Simulation summary

| Formula | Space group | Functional | Remark | Volume per atom [Å³/atom] | experiment |
|---|---|---|---|---|---|
| Sn$_2$Au$_3$Sb$_2$ | #2 | OFR2 | - | 23.9 | - |
| V$_2$S$_3$ (vanadium(III) sulfide) | #167 | MACE-MPA-0 (machine-learned potential) | - | 16.1 | - |
| ZrS3 | P21/m | HSE06+D3(BJ) | - | 19.7 | - |
| Rh$_2$Mo | #11 | SevenNet-0 (machine-learned potential) | - | 14.6 | - |
| Pd$_3$Te$_4$ | #166 | PBEsol | - | 22.9 | - |
| Sn$_2$AuCuSr | #1 | PBEsol | - | 23.3 | - |
| ReMoTaS$_6$ | #8 | HSE06+D3 | - | 18.1 | - |
| B$_2$PN | #38 | LDA | - | 11.8 | - |
| V2RuIrRh8 | C2/m | MACE-MPA-0 (machine-learned potential) | - | 14.0 | - |
| Si$_3$Ge$_4$ | #12 | PBEsol | - | 21.7 | - |
| HfNiSi2 | P21/m | PBEsol | - | 14.1 | - |
| Rh$_3$Ru | #139 | PET-OMat-S (machine-learned potential) | - | 14.0 | - |
| Cu$_6$Pt$_7$NiCo$_2$ | #1 | EAM (force field) | - | 12.8 | - |
| RhNb$_4$ | #166 | PBEsol | - | 16.6 | - |
| Pd$_4$Sc$_2$LaMg | #166 | PBEsol | - | 19.1 | - |
| Li2SnO3 | Cmc21 | rigid-ion Morse (force field) | doubtful: it relaxed to a cell whose proportions differ from the given one's by over 8% | 11.9 | - |
| Sc4P3S | Cmmm | r2SCAN | - | 18.5 | - |
| scheelite yttrium niobate | - | r2SCAN | - | 12.4 | YNbO4 (C2/c): volume 12.22 Å³/atom (diffraction) |
| Ni$_3$PtSi$_4$ | #11 | PET-OMat-S (machine-learned potential) | - | 13.0 | - |
| Sn$_3$Au$_3$Ca | #11 | PET-OMAD-S (machine-learned potential) | doubtful: it relaxed to a cell whose proportions differ from the given one's by over 8% | 22.7 | - |
| HgCd$_4$O$_5$ | #87 | SevenNet-0 (machine-learned potential) | - | 14.0 | - |
| 1T-NiLi$_2$O$_2$ | - | PBEsol | - | 8.2 | NiLi2O2 (Immm): volume 9.39 Å³/atom (diffraction) |
| TaVC$_2$ | #12 | PBEsol | - | 9.9 | - |
| Sc3Mo4 | I4/mmm | MACE-MPA-0 (machine-learned potential) | - | 18.5 | - |